DFT results

With r2SCAN, we obtain for CdHg3S2Te2 [R3m] (-1% uniaxial strain along [1-100]) an energy relative to the unstrained structure of 0.302 meV/atom and a uniaxial stress (tension positive) of -0.337 GPa. With PBEsol+DMFT, we obtain for ZrMoNi2Si4 [P4mm] a largest paramagnetic-state d-shell local moment at long times of 0.104 μB, a largest instantaneous d-shell moment m_inst of 1.712 μB and a quasiparticle mass renormalisation of 1.173. With r2SCAN, we obtain for V4CdO10 [C2/m] a maximum local spin moment of 0.950 μB. Calculations on BaZn2Bi2 [I4/mmm] with BEEF-vdW yield a heat of formation of -0.40 eV per atom. Calculations on selenium(VI) oxide (SeO3) [Cmcm] (external pressure of 2 GPa) with DD-PBE0 yield a computed lowest direct band-gap energy E_dir of 5.942 eV. Calculations on Pt6ZnSb [P4/mmm] with PBEsol yield an atomic volume of 15.4 Å³/atom. In experiments on USiO4 (I41/amd), the formation enthalpy is -1970 kJ/mol (powder, 298 K, oxide melt solution calorimetry). Calculations on uranium orthosilicate (USiO4) [I4_1/amd] with HSE06 (remark: doubtful: it includes the strain energy of another functional's geometry) yield a heat of formation of -3.36 eV per atom. With r2SCAN, we obtain for Ca2Au2AsSb [P3m1] (+2% (0001) biaxial strain) a computed E_gap of 0.00 eV. Calculations on Y3Pd2In3 [P-62m] (-2.4% (0001) biaxial strain) with PET-MAD-S 1.6 (machine-learned potential) yield an energy relative to the unstrained structure of 7.749 meV/atom and an average in-plane stress (tensile positive) of -2.108 GPa. Calculations on ordered In0.6Ga0.4As [C2] with SevenNet-l3i5 (machine-learned potential) yield a ΘD (elastic) of 242.3 K. With BEEF-vdW, we obtain for BaCaAg2As2 [P-3m1] (+1.5% axial strain along [11-20] at fixed cross-section) an energy relative to the unstrained structure of 1.758 meV/atom and a uniaxial stress (tension positive) of 1.473 GPa. Calculations on BaZnO2 [P3121] (-0.8% biaxial strain in the (10-10) plane) with PET-MAD-S 1.6 (machine-learned potential) yield an energy relative to the unstrained structure of 0.848 meV/atom and an average in-plane stress (tensile positive) of -1.002 GPa. With PBEsol, we obtain for HgCdTeSe [P4/mmm] a heat of formation of -0.22 eV per atom. Calculations on C2H7N3O2 [P-1] (-2.4% (010) biaxial strain) with r2SCAN yield a hole effective mass mh* harmonically averaged over directions of 3.248 m_e. Calculations on BaSrSTe [R3m] with RPA@r2SCAN yield a heat of formation of -2.24 eV per atom. Calculations on ZrSn2S3Se3 [Cm] with MACE-MPA-0+D3(BJ) (machine-learned potential) yield a Voigt–Reuss–Hill shear modulus of 19.97 GPa, a Hill-averaged Young's modulus of 50.00 GPa and a Poisson's ratio from the Hill-averaged bulk and shear moduli of 0.252. Calculations on epsilon-indium sulphide (+3.6% [11-20]/[1-100] shear strain) with PET-MAD-S 1.6 (machine-learned potential) yield an energy relative to the unstrained structure of 2.383 meV/atom and a shear stress τ of 0.973 GPa. With mTASK, we obtain for BaLaFe4O7 [I-4] a magnetic moment of 1.31 μ_B/atom. Calculations on VSn3Se8 [P-3m1] (-2.25% (0001) biaxial strain, out-of-plane dimension fixed) with r2SCAN+D3(BJ) yield a magnetic moment of 0.09 μ_B/atom. Calculations on Y4CoCuPd [P2/m] with HSEsol+SOC yield an atomic volume of 22.0 Å³/atom. Calculations on C7H5ClO2 [P21] with rVV10 (remark: doubtful: the cell isn't fully relaxed) yield a computed lowest direct band-gap energy E_dir of 2.208 eV. Calculations on Ca4Bi2O [I4/mmm] (uniaxial [100] strain of +0.5%) with r2SCAN yield a hole effective mass mh* harmonically averaged over directions of 0.229 m_e, an energy relative to the unstrained structure of 0.149 meV/atom and a uniaxial stress (tension positive) of 0.455 GPa. Calculations on c-trihafnium tetranitride (-3% (110) biaxial strain) with rMS-RPBEl yield an energy relative to the unstrained structure of 29.97 meV/atom and an average in-plane stress (tensile positive) of -15.12 GPa. With HSE06, we obtain for KAuC2N2 [R-3m] an electron effective mass of 0.75 m_e. With EAM (force field), we obtain for Co3Ni5 [Pmm2] (remark: without LO-TO splitting) a highest-frequency Γ mode without LO–TO splitting of 314 cm-1. Calculations on Sr4Hf4O11 [Amm2] (using the Sr4Ti4O11 cell parameters) with r2SCAN yield a reflectivity R(λ = 589 nm) of 12.66 %, a refractive index n (λ = 589 nm) of 2.063, an Im(ñ) at 589 nm of 0.255, a refractive index n (λ = 193 nm) of 2.528 and an Im(ñ) at 193 nm of 0.635. Calculations on Sr4SbPBr2 [P2_1/m] with PET-OMat-S (machine-learned potential) yield an atomic volume of 35.5 Å³/atom. With B1WC, we obtain for C6H4N2O [P2_1/c] (external pressure of 1 GPa) a computed lowest direct band-gap energy E_dir of 3.571 eV. With r2SCAN+rVV10, we obtain for YAuGa [C2/m] an atomic volume of 20.4 Å³/atom. With r2SCAN, we obtain for Mg3YLu2Ir2Au [Amm2] a heat of formation of -0.75 eV per atom. With r2SCAN, we obtain for Ta3TiMn8Al4 [Pm-3m] (remark: doubtful) an atomic volume of 14.5 Å³/atom. With GW (G0W0 from HSE06), we obtain for Sr2ZrSnO6 [P4/mmm] a lowest photon energy hν with α ≥ 10 μm⁻¹ of 6.651 eV, a reflectivity R(λ = 589 nm) of 9.428 %, a refractive index n (λ = 589 nm) of 1.886, an Im(ñ) at 589 nm of 0.000, a refractive index n (λ = 193 nm) of 2.339 and an Im(ñ) at 193 nm of 0.127.